Calculations on LaWN3 (Amm2) with DFT (r2SCAN) yield a volume of 13.2 Å³ per atom. Calculations on Ba3Si2N4 (Imma) with DFT (r2SCAN) yield a volume of 19.4 Å³ per atom. With DFT (r2SCAN), we obtain for PtRh2Ru (P4/mmm) a volume of 14.0 Å³ per atom. Calculations on Sn2Zn4Zr3 (C2/m) with DFT (r2SCAN) yield a volume of 18.8 Å³ per atom. With DFT (r2SCAN), we obtain for MgAu6Zn12 (R-3) a volume of 15.9 Å³ per atom. Calculations on BaZn2P2O8 (P21/c) with DFT (r2SCAN) yield a volume of 14.8 Å³ per atom. Measurements on it find a volume of 14.78 Å³/atom (diffraction). Calculations on Al2VTi3 (P-3m1) with DFT (r2SCAN) yield a volume of 16.0 Å³ per atom. Calculations on Y3Mg4Rh4 (Immm) with DFT (r2SCAN) yield a volume of 20.0 Å³ per atom. With DFT (r2SCAN), we obtain for MoNb8Ti2 (C2/m) a volume of 17.6 Å³ per atom. Calculations on C16H16BLiO20 (I-4) with r2SCAN+rVV10 yield a volume of 9.9 Å³ per atom. With r2SCAN+rVV10, we obtain for ordered TeBr0.5Cl0.5 (C2/m) a volume of 31.6 Å³ per atom. Calculations on ScNiSi2 (Immm) with DFT (r2SCAN) yield a volume of 14.7 Å³ per atom. With DFT (r2SCAN), we obtain for Zn4Mg6Ba (P-6m2) a volume of 21.8 Å³ per atom. Calculations on MnPd2Ag (P4/mmm) with DFT (r2SCAN) yield a volume of 15.4 Å³ per atom. Calculations on CsRbNbCl6 (P-31c) with r2SCAN+rVV10 yield a volume of 34.7 Å³ per atom. Calculations on Ru3Se8 (R-3) with DFT (r2SCAN) yield a volume of 19.8 Å³ per atom. With r2SCAN+rVV10, we obtain for C10H6BrNO2 (P-1) a volume of 11.4 Å³ per atom. Experimentally, C10H6BrNO2 (P-1) has a volume of 11.86 Å³/atom (122 K, diffraction). With DFT (r2SCAN), we obtain for PuPdBaS3 (P21/m) a volume of 23.6 Å³ per atom. With DFT (r2SCAN), we obtain for Y3Cu4Ga4 (Immm) a volume of 17.9 Å³ per atom. With r2SCAN+rVV10, we obtain for InCuNaCl6 (C2) a volume of 23.5 Å³ per atom. Calculations on Fe5Co3 (C2) with DFT (r2SCAN) yield a volume of 11.4 Å³ per atom. Calculations on CS14 (R-3m) with r2SCAN+rVV10 yield a volume of 25.4 Å³ per atom. In the lab, CS14 (R-3m) shows a volume of 25.30 Å³/atom (diffraction). Calculations on TlMn(BO3)2 (P-1) with r2SCAN+U yield a volume of 10.3 Å³ per atom. Calculations on C10H10Cl6OZr (P-1) with r2SCAN+rVV10 yield a volume of 13.8 Å³ per atom. Calculations on Mn2Cs3Cl7 (I4/mmm) with r2SCAN+U+rVV10 yield a volume of 29.2 Å³ per atom. Calculations on G-phase Ni16Nb6Si7 with DFT (r2SCAN) yield a volume of 12.0 Å³ per atom. Calculations on Ag12Ga6Sn (R-3) with DFT (r2SCAN) yield a volume of 17.4 Å³ per atom. Calculations on V3NaF10 (C2/c) with r2SCAN+U yield a volume of 13.5 Å³ per atom. Calculations on FeN3H9F3 (P21/c) with r2SCAN+U+rVV10 yield a volume of 8.3 Å³ per atom. With DFT (r2SCAN), we obtain for PuGaPbO5 (C2/c) a volume of 15.3 Å³ per atom. With r2SCAN+rVV10, we obtain for SbI2Cl (Imm2) a volume of 38.5 Å³ per atom. With r2SCAN+rVV10, we obtain for C11H6O4 (P-1) a volume of 9.5 Å³ per atom. As measured, it has a volume of 10.30 Å³/atom (293 K, diffraction).